DFT results

Task: estimate the r2SCAN meta-GGA result for tetragonal silicon disulfide (ε = +1% along [100], all other strain components zero) (remark: without LO-TO splitting).
Answer: highest optical phonon frequency at Γ 545 cm^-1
Experiment gives unstrained SiS2 (bulk chain structure of edge-sharing tetrahedra, Ibam) a highest zone-centre phonon of 630 cm⁻¹ (Raman).

Q: What does r2SCAN meta-GGA give for scheelite strontium tungstate (I4$_{1}$/a) (under uniaxial strain of +1.6% in the [110] direction)?
A: The E$_{strain}$ is 1.145 meV atom⁻¹ and the longitudinal stress in uniaxial tension (+) or compression (−) is 1.543 GPa.

Task: estimate the SevenNet-l3i5 (machine-learned potential) result for WRuAl$_{2}$ (Ama2) (remark: doubtful: it relaxed to a cell whose proportions differ from the given one's by over 8%).
Answer: lowest zone-center optical phonon frequency (negative if imaginary) 61.15 cm^-1

Q: What does r²SCAN+SOC give for LaYAl$_{2}$ (P4/mmm)?
A: The volume per atom is 25.5 Å³ per atom.

Task: estimate the r²SCAN+rVV10 result for CaNi$_{3}$ZnAl (P2/m) (ε = -1.5% along [100], all other strain components zero).
Answer: calculated energy gap 0.00 eV

Task: estimate the r2SCAN meta-GGA result for anti-CdI2-type tantalum hemicarbide (shear strain of +1.2% between the [11$\bar{2}$0] and [1$\bar{1}$00] directions).
Answer: mean density of states in a window of roughly ±0.2 eV centred on E$_{F}$ 0.233 states/eV per atom, E$_{strain}$ 1.010 meV atom⁻¹ and τ$_{shear}$ 1.949 GPa

Q: What does AM05+U give for EuIr3B2 (P6/mmm)?
A: The mean density of states in a window of roughly ±0.2 eV centred on E$_{F}$ is 0.216 states/eV per atom, the spin polarization around the Fermi energy is 20.85 % and the maximum site-projected spin moment is 6.744 Bohr magnetons.

Task: estimate the DFT (PBEsol) result for BaSrBiTaO6 (R3).
Answer: G$_{H}$ 48.38 GPa, Young's modulus (Voigt–Reuss–Hill average) 128.2 GPa, maximum zone-centre vibrational frequency of the computational cell 753.6 cm^-1, enthalpy of mixing ΔH$_{mix}$ from the R$\bar{3}$ end members Ba$_{2}$BiTaO$_{6}$ and Sr$_{2}$BiTaO$_{6}$ 3.189 meV atom⁻¹, VRH Poisson's ratio 0.325 and longitudinal wave speed c$_{L}$ in a polycrystal 4.898 km/s

Q: What does DFT (PBEsol) give for MgGe4Se5 (C2/m)?
A: The volume per atom is 21.4 Å³ per atom.

Q: What does r2SCAN meta-GGA give for Ba$_{2}$Sb$_{2}$Se$_{5}$ (P2$_{1}$/c) (remark: without LO-TO splitting)?
A: The highest optical phonon frequency at Γ is 235 cm^-1.

Q: What does MACE-MPA-0 (machine-learned potential) give for CrAu$_{2}$Pd (P4/mmm)?
A: The G$_{H}$ is 47.23 GPa, the Young's modulus (Voigt–Reuss–Hill average) is 127.4 GPa, the C$_{11}$ is 187.6 GPa, the C$_{12}$ is 108.1 GPa, the C$_{13}$ is 123.8 GPa and the C$_{33}$ is 176.5 GPa.

Q: What does HSE06 hybrid DFT give for Na$_{2}$Ca$_{2}$AsP (P$\bar{4}$m2)?
A: The calculated energy gap is 2.35 eV.

Q: What does HSE06 hybrid DFT give for Pb$_{2}$Sn$_{2}$Te$_{2}$SSe (Cm)?
A: The CBM effective mass is 0.15 m_0.

Task: estimate the CHGNet 0.3.0 (machine-learned potential) result for D022 VNi$_{3}$ (under uniaxial strain of -0.8% in the [001] direction).
Answer: lowest zone-center optical phonon frequency (negative if imaginary) 126.6 cm^-1

Q: What does AM05 give for InSn (Fddd)?
A: The volume per atom is 26.6 Å³ per atom.

Q: What does r²SCAN+SOC give for MoPt$_{2}$ (Immm)?
A: The mean density of states in a window of roughly ±0.2 eV centred on E$_{F}$ is 0.606 states/eV per atom and the ⟨v$_{F}$⟩ is 5.081 10⁵ m/s.

Task: estimate the MACE-MPA-0 (machine-learned potential) result for YNbSe4 (C2/c).
Answer: lowest zone-center optical phonon frequency (negative if imaginary) -26.55 cm^-1

Task: estimate the HSE06 hybrid DFT result for Na$_{5}$Ge$_{2}$ (R$\bar{3}$m).
Answer: calculated energy gap 0.00 eV

Q: What does PET-OMAD-S (machine-learned potential) give for RuIr (P4/mmm) (remark: without LO-TO splitting)?
A: The highest optical phonon frequency at Γ is 167 cm^-1.

Task: estimate the DFT-LDA result for tantalum disilicide (TaSi$_{2}$) (P4/nmm).
Answer: mean density of states in a window of roughly ±0.2 eV centred on E$_{F}$ 0.332 states/eV per atom

Task: estimate the DFT (PBEsol) result for tetragonal tin monophosphide.
Answer: bulk modulus K 68 GPa

Q: What does r2SCAN meta-GGA give for SrCu$_{2}$O$_{2}$ (I4$_{1}$/amd) (under uniaxial strain of -0.8% in the [110] direction)?
A: The lattice constant a is 5.446 Å, the c is 9.812 Å, the mass density is 5.632 g/cm^3, the ⟨d$_{NN}$⟩ is 1.957 Å, the minimum first-shell distance around O is 1.833 Å and the longest O–X distance (X = first-shell neighbor) is 1.833 Å.
Measurements on unstrained SrCu2O2 (I41/amd) find a = 5.48 Å (single crystal, X-ray diffraction) and a density of 5.54 g/cm³ (single crystal, X-ray density, X-ray diffraction).

Task: estimate the PET-OMat-S (machine-learned potential) result for Pt$_{8}$AgAu (P2/m).
Answer: bulk modulus K 213 GPa

Q: What does r2SCAN meta-GGA give for Zr$_{6}$In$_{3}$CAs$_{2}$ (Cm)?
A: The mass density is 6.838 g/cm^3, the ⟨d$_{NN}$⟩ is 2.571 Å, the lattice constant a is 6.238 Å, the length of lattice vector b is 10.82 Å, the c is 7.869 Å and the conventional unit-cell parameter β is 105.5 degrees.

Task: estimate the r²SCANh result for Zn$_{3}$Mg$_{2}$STe$_{4}$ (R3m).
Answer: volume per atom 28.5 Å³ per atom

Task: estimate the DFT-LDA result for Sn$_{3}$S$_{5}$Se (P31m) ((0001) biaxial strain, ε = +1.5%).
Answer: calculated energy gap 0.96 eV

Task: estimate the DFT (PBEsol) result for Ca$_{8}$SnGeP$_{2}$ (I4/mmm) (external pressure of 2 GPa).
Answer: lowest zone-center optical phonon frequency (negative if imaginary) 85.07 cm^-1

Q: What does DFT (PBEsol) give for In$_{2}$AlN$_{3}$ (Pm)?
A: The volume per atom is 13.6 Å³ per atom.

Task: estimate the DFT (PBEsol) result for CsRhS2 (R-3m).
Answer: calculated smallest direct gap 1.201 eV

Task: estimate the MACE-MPA-0 (machine-learned potential) result for Sc$_{3}$Pt$_{2}$Al (Immm) ((001) biaxial strain, ε = -2%).
Answer: lowest zone-center optical phonon frequency (negative if imaginary) 57.14 cm^-1

Q: What does r2SCAN meta-GGA give for CdBeZn$_{2}$S$_{4}$ (P3m1)?
A: The static dielectric constant κ is 8.6.

Task: estimate the Hartree-Fock result for Fr2CuAgTiS4 (C222) (+2% uniaxial strain along [010]).
Answer: calculated smallest direct gap 9.497 eV